{"formula": "BiSbSTe2", "sg": "C2/m", "xc": "BEEF-vdW", "remark": "doubtful: the gap is so narrow that the bands may be inverted", "electron effective mass m* [m_e]": 0.17}
{"formula": "Cs2K2OIBr", "sg": "I4mm", "xc": "HSE06", "enthalpy of formation [eV/atom]": -1.51}
{"formula": "Lu2PtPd", "sg": "Fm-3m", "xc": "r2SCAN", "remark": "without LO-TO splitting", "highest optical phonon frequency at Γ [1/cm]": 130}
{"formula": "Ta2MoN3", "sg": "R32", "case": "-1% uniaxial strain along [0001]", "xc": "r2SCAN+SOC", "volume per atom [Å3/atom]": 10.5}
{"formula": "Nb3AsN", "sg": "Pm-3m", "xc": "PBEsol", "DOS near EF (about ±0.2 eV) [states/eV per atom]": 0.346, "Voigt–Reuss–Hill shear modulus [GPa]": 85.69, "modulus of elasticity (Hill average) [GPa]": 227.8, "C11 [GPa]": 442.3, "C12 [GPa]": 112.6, "C44 [GPa]": 53.52}
{"formula": "SeTe2", "sg": "P1", "xc": "LDA", "volume per atom [Å3/atom]": 28.9}
{"formula": "rock-salt BaO", "case": "+0.5% equibiaxial strain in (110)", "xc": "HSE06", "computed minimum direct band gap [eV]": 3.338, "total energy per atom referenced to zero strain [meV/atom]": 0.186, "average in-plane stress (tensile positive) [GPa]": 0.519, "experimental value": "unstrained BaO (NaCl type, Fm-3m): smallest direct gap = 3.98 eV (single crystal, 2 K, direct gap at X point)"}
{"formula": "WRu2Cu", "sg": "Pmmm", "xc": "r2SCAN", "electron-phonon coupling parameter": 0.257, "electronic mean free path at room temperature [nm]": 9.530}
{"formula": "PdSb2", "sg": "Pnnm", "xc": "WC", "Debye temperature ΘD from the average sound velocity [K]": 221.9}
{"formula": "Sr3Ti2ZrO9", "sg": "P-3m1", "case": "+1.2% equibiaxial strain in (0001)", "xc": "r2SCAN", "volume per atom [Å3/atom]": 12.9}
{"formula": "B2 RhIn", "case": "-0.8% equibiaxial strain in (110)", "xc": "HISS", "DOS near EF (about ±0.2 eV) [states/eV per atom]": 0.390, "avg. Fermi velocity vF [10⁵ m/s]": 5.470, "total energy per atom referenced to zero strain [meV/atom]": 2.058, "average in-plane stress (tensile positive) [GPa]": -2.460}
{"formula": "Co2NiSi3", "sg": "C2/m", "xc": "HISS+SOC", "volume per atom [Å3/atom]": 10.6}
{"formula": "Cd2Be2SSe3", "sg": "Amm2", "xc": "PBEsol", "bulk modulus B0 [GPa]": 66}
{"formula": "MgCd2S2Te", "sg": "P3m1", "case": "at a pressure of 1.5 GPa", "xc": "mBEEF", "volume per atom [Å3/atom]": 27.0}
{"formula": "SrMg2InGa", "sg": "Fmm2", "xc": "HSE06", "volume per atom [Å3/atom]": 26.3}
{"formula": "Ca2SrCl6", "sg": "P-62m", "xc": "r2SCAN", "wavenumber of the lowest-lying optical phonon at the Brillouin zone centre (negative if imaginary) [1/cm]": -74.08}
{"formula": "CdHfO3", "sg": "R-3", "xc": "HSE06+BSE", "index of refraction at 589 nm (excitons included)": 2.194}
{"formula": "MnIn2", "sg": "P4/mmm", "xc": "HSE06", "volume per atom [Å3/atom]": 24.1}
{"formula": "ordered ZnIn0.5Ga1.5O4", "sg": "R-3m", "xc": "WC", "remark": "doubtful", "mh* (harmonic average over directions) [m_e]": 2.586}
{"formula": "cubic spinel Ge3N4", "case": "uniaxial strain ∥ [111]: -1.5%", "xc": "MN15", "computed minimum direct band gap [eV]": 5.177}
{"formula": "ordered Ge0.5Si0.5", "sg": "I4/mmm", "xc": "PBEsol", "ρλ along the c-axis [10⁻¹⁶ Ω m²]": 5.409}
{"formula": "CrSi2-type TaGe2", "case": "at a pressure of 15 GPa", "xc": "r2SCAN+SOC", "DOS near EF (about ±0.2 eV) [states/eV per atom]": 0.334}
{"formula": "Li2MgGeSe2S2", "sg": "C2", "xc": "PBEsol", "mh* (harmonic average over directions) [m_e]": 0.669, "Voigt–Reuss–Hill shear modulus [GPa]": 14.44, "modulus of elasticity (Hill average) [GPa]": 38.37, "Γ-point frequency of the computational cell's topmost phonon branch [1/cm]": 398.9, "mixing enthalpy with respect to I-4 Li2MgGeS4 and I-4 Li2MgGeSe4 [meV/atom]": 3.921, "Poisson's ratio (Voigt–Reuss–Hill average)": 0.329}
{"formula": "GeAs2Te4", "sg": "R-3m", "case": "+1.2% equibiaxial strain in (0001)", "xc": "HSE06", "computed E_gap [eV]": 0.40}
{"formula": "MgZn2SeTe2", "sg": "Imm2", "case": "shear strain of +4.5% between the [100] and [010] directions", "xc": "PET-OMat-S (machine-learned potential)", "total energy per atom referenced to zero strain [meV/atom]": 2.225, "shear stress component [GPa]": 0.547}
{"formula": "Ba2RuAlO6", "sg": "Fm-3m", "xc": "HSE06", "remark": "not the ground state", "a-axis lattice constant [Å]": 7.866, "crystallographic density Dx [g cm⁻³]": 6.806, "mean nearest-neighbor separation [Å]": 2.129}
{"formula": "Ti4N3", "sg": "Cmmm", "xc": "GFN1-xTB (tight binding)", "wavenumber of the lowest-lying optical phonon at the Brillouin zone centre (negative if imaginary) [1/cm]": 157.0}
{"formula": "WRuCoNi", "sg": "Pmmm", "case": "+2% biaxial strain in the (001) plane", "xc": "r2SCAN", "remark": "without LO-TO splitting", "highest optical phonon frequency at Γ [1/cm]": 262}
{"formula": "La2NiSn", "sg": "R3m", "xc": "HSE06", "wavenumber of the lowest-lying optical phonon at the Brillouin zone centre (negative if imaginary) [1/cm]": 80.28}
{"formula": "TiN", "sg": "P63/mmc", "xc": "r2SCAN", "volume per atom [Å3/atom]": 9.8, "experimental value": "TiN (Fm-3m): volume = 9.49 Å³/atom (diffraction)"}
{"formula": "HIrSSe", "sg": "R3m", "xc": "PBEsol", "remark": "without LO-TO splitting", "highest optical phonon frequency at Γ [1/cm]": 2097}
{"formula": "NiPSe3", "sg": "C2/m", "xc": "HSE06", "remark": "not the ground state", "largest single-site spin moment (m_max) [Bohr magnetons]": 1.494}